DFT results

zinc-blende GaN | PBEsol | volume 11 Å^3/atom; vs observed: GaN (P63mc): volume = 11.52 Å³/atom (diffraction)
tetragonal TaNSe (P4/nmm, tetragonal) | PBEsol | volume 14 Å^3/atom
phenacite-type Ge₃N₄ (0001) surface, film thickness 4.6 Å | HSE06@PBE | ionization potential (IP) 6.9 eV
tetragonal Bi₂O₂S (I4/mmm, tetragonal), N_O center, 1 out of 10 | LAK | net magnetic moment of the simulation cell (spin only) 1 μ_B | largest local magnetic moment (spin contribution) 0.149 μ_B
SbSeI (Pnma), P substituting for Se, 1 in 8 | PBE+D3(BJ) | a-axis lattice constant 8.640 Å | length of lattice vector b 4.069 Å | length of lattice vector c 10.40 Å | mean distance between the dopant and its 3 nearest neighbours 2.623 Å | ΔV/V (per-atom volumes) -1.049 %
monoclinic ordered In₀.₅Al₀.₅N (010) surface (Cm, monoclinic), film thickness 6.6 Å | r2SCAN | E_vac − E_CBM 4.0 eV
Zn2AsBr (R3m), (11-20) surface, 10.1 Å film | HSE06 | ionization potential (IP) 5.4 eV
tetragonal CdPbO₂ (P4mm, tetragonal) | r2SCAN | conduction-band effective mass 0.35 m₀
1T-SnS₂, nanosheet, 2 layers thick | revPBE+D3(BJ) | cleavage energy E_cl 0.6 J m-2
face-centered cubic Ti (110) surface, film thickness 10.0 Å | PBEsol | D(E) averaged from about 0.2 eV below to about 0.2 eV above E_F 1.646 states/eV per atom
Ge5Si (Imm2), (010) surface, 12.1 Å film, hydrogen-capped | r2SCAN | E_vac − E_CBM 3.4 eV
rutile VO₂ | LDA | magnetic moment 0.3 μ_B/atom